- rutile-type ZrO2 [P42/mnm], +1% biaxial strain in the (001) plane, other dimensions held: MACE-MPA-0+D3(BJ) (machine-learned potential) energy relative to the unstrained cell 3.347 meV/atom, mean in-plane stress, positive in tension 3.982 GPa
- rock-salt tin monophosphide, uniaxial [001] strain of -3%: vdW-DF2 density of states within about 0.2 eV of the Fermi level 0.402 states/eV per atom, uniaxial stress, positive in tension -3.210 GPa
- CoTiCu2 [Pmmm, no. 47]: PBEsol magnetic moment 0.07 μB per atom
- Sr2CaWO6 [P2_1/c, no. 14]: PBEsol calculated smallest direct gap 3.182 eV; vs measured: band gap = 3.6 eV (powder, diffuse reflectance)
- cobalt chromite (CoCr2O4) [F-43m, no. 216]: PBE magnetic moment 0.86 μB per atom; vs measured: CoCr2O4 (normal cubic spinel, Fd-3m): saturation moment per atom = 0.01143 μB (single crystal, magnetometry)
- NbPBr [P-6m2, no. 187], (0001) plane strained biaxially by -1.5%: PBE density of states within about 0.4 eV of the Fermi level 0.642 states/eV per atom
- HfSnSe4 [P4/mmm, no. 123], at 1 GPa: PBE density of states within about 0.2 eV of the Fermi level 0.585 states/eV per atom
- CoNi3Si8 [C2/m, no. 12], uniaxial [010] strain of +0.5%: PBEsol density of states within about 0.4 eV of the Fermi level 0.200 states/eV per atom, energy relative to the unstrained cell 0.175 meV/atom, uniaxial stress, positive in tension 0.956 GPa
- O3-NaVS2 [R-3m]: revPBE (remark: not the ground state) density of states within about 0.2 eV of the Fermi level 1.091 states/eV per atom, mean Fermi velocity 0.738 10⁵ m/s, spin polarisation near the Fermi level 100 %, largest spin moment on one atom 2.078 μB
- Zr4WSi5 [R-3m, no. 166]: PBEsol volume 18.3 Å³ per atom
- Ge2Sc2Se5 [P-3m1, no. 164], with the lattice vectors of Ge2Ga2Se5: rev-vdW-DF2 calculated band gap 0.72 eV
- WCrGe2Si2 [Amm2], +3% biaxial strain in the (001) plane, other dimensions held: PBE energy relative to the unstrained cell 31.02 meV/atom, mean in-plane stress, positive in tension 11.28 GPa
- Cd2ZnS2Se [I-4m2], -0.5% biaxial strain in the (001) plane: PET-OMat-S (machine-learned potential) energy relative to the unstrained cell 0.225 meV/atom, mean in-plane stress, positive in tension -0.287 GPa
- MoNbSe4 [P-6m2]: LDA (VWN) density of states within about 0.2 eV of the Fermi level 0.473 states/eV per atom
- Pt2GeSi [Pmn2_1, no. 31]: PET-OMat-S (machine-learned potential) volume 16.1 Å³ per atom
- CaAu2Si2 [I4/mmm], on the lattice of CaNi2Si2: SevenNet-l3i5 (machine-learned potential) lowest optical phonon at the zone centre (negative if imaginary) 92.08 cm⁻¹